Benchmark for HoRh2Si2 (I4/mmm)

### Volume
| source | value | notes |
|---|---|---|
| r²SCAN | 16.08 Å³/atom | calculated |
| experiment | 15.94 Å³/atom | diffraction |